formula & symmetry & method & remark & result & experiment \\
\hline
chalcopyrite-type zinc tin phosphide & - & the RPA on formation and cohesion (on r2SCAN's orbitals) & from white Sn & formation energy by the RPA -0.30 eV per atom & formation enthalpy = -86.6 kJ/mol \\
antiperovskite Ce3AlN & #221 & the RPA on formation and cohesion (on r2SCAN's orbitals) & - & formation energy by the RPA -0.668 eV per atom & - \\
tetragonal MgAl2GeN4 & #121 & the RPA on formation and cohesion (on r2SCAN's orbitals) & - & formation energy by the RPA -1.13 eV per atom; cohesive energy by the RPA 4.97 eV per atom & - \\
CrB-type PrNi & - & the RPA on formation and cohesion (on r2SCAN's orbitals) & - & formation energy by the RPA -0.32 eV per atom & formation enthalpy = -56.19 kJ/mol (powder, high-temperature direct synthesis calorimetry) \\